Compound  Space group  System  measured  Theory  Remark  Cell volume per atom [Å3/atom]
Al₄As₂NP  Cm  (001) in-plane biaxial strain of -3%  -  GFN1-xTB (tight binding)  -  18.5
potassium chloride  -  -  volume = 31.08 Å³/atom (298 K, diffraction)  DFT-PBEsol  -  30.4
C₂SiTi  R3m  -  -  DFT (LDA)  -  11.3
HgSeTeZn  Pmm2  (100) in-plane biaxial strain of +0.5%  -  DFT-PBE  -  30.1
Ca2CrV2O9  P21  -  -  PBE+U  -  13.3
3R-CuO₂Rh  -  -1.6% strain applied along the [11̄00] axis  unstrained CuO2Rh (R-3m): volume = 11.71 Å³/atom (diffraction)  DFT (r2SCAN)  -  11.7
LaNaNbO₆Sc  C2/m  +3% strain applied along the [100] axis  -  DFT (r2SCAN)  -  13.0
PZT 50/50  P4mm  +2% strain applied along the [100] axis  -  DFT-PBE  -  14.2
CoFe₃  Imm2  -  -  DFT-PBEsol  doubtful  9.8
Na2TlScBr6  Fm-3m  at 8 GPa  -  DFT (LDA)  -  28.4
Ge₂Si₅Sn  P3m1  at 6 GPa  -  DFT-PBEsol  -  20.8
GeN₂OSi  Cc  -  -  SevenNet-l3i5 (machine-learned potential)  -  13.1
Co₂Mo  Fd3̄m  -  -  PET-OMat-S (machine-learned potential)  -  12.0
BaCaO₆V₂  P6̄m2  -  -  MACE-MPA-0 (machine-learned potential)  -  13.6
Sb4Se3Te3  Pm  -  -  PBE+D3(BJ)  -  29.2
In₃PSb₂  I4/mmm  +1.6% strain applied along the [100] axis  -  DFT (r2SCAN)  -  26.0
Bi₂NiRu  P3̄m1  -  -  MACE-MPA-0 (machine-learned potential)  -  20.2
Hf₂MoN₄Zr  P3m1  (0001) in-plane biaxial strain of -1%  -  DFT-PBEsol  -  11.2
AsB₂N  P6̄m2  -  -  r2SCAN+rVV10  -  14.6
Zr3GeO8  I-42m  -1.6% biaxial strain in the (001) plane  unstrained Zr3GeO8 (I-42m): volume = 10.91 Å³/atom (diffraction)  DFT-PBE  -  11.0
HgSe₂Zn  P6₃mc  -  -  DFT-PBEsol  -  25.6
GeSi7  I-42m  -  -  Tersoff (force field)  -  20.3
AsCoW  P4/nmm  -  -  PET-OMat-S (machine-learned potential)  -  13.7
CdTe₂Zn  Pmm2  (001) in-plane biaxial strain of +0.5%  -  PET-MAD-S 1.6 (machine-learned potential)  -  31.9
CoFe₆Pt  P4/mmm  (110) in-plane biaxial strain of +3%  -  MACE-MPA-0 (machine-learned potential)  -  12.7
CaCu5-type Cu₅La  P6/mmm  -  -  DFT-PBEsol  -  15.2
CdLi₆O₄  P4₂/nmc  -  -  MACE-MPA-0 (machine-learned potential)  -  10.2
strontium titanate  Amm2  at 3 GPa  SrTiO3 (Pm-3m) at ambient pressure: volume = 11.91 Å³/atom (diffraction)  DFT-PBE  -  12.0
Ni₄PdPt₃Si₈  Pm  at 20 GPa  -  DFT-PBEsol  -  12.3
AsRuSb  Pmn2₁  -  -  DFT-PBE  -  19.5
rock-salt tin selenide  -  -  volume = 27.27 Å³/atom (diffraction)  DFT-PBE  -  28.1
BaFeH₆Mg  F4̄3m  -  -  DFT (LDA)  -  10.2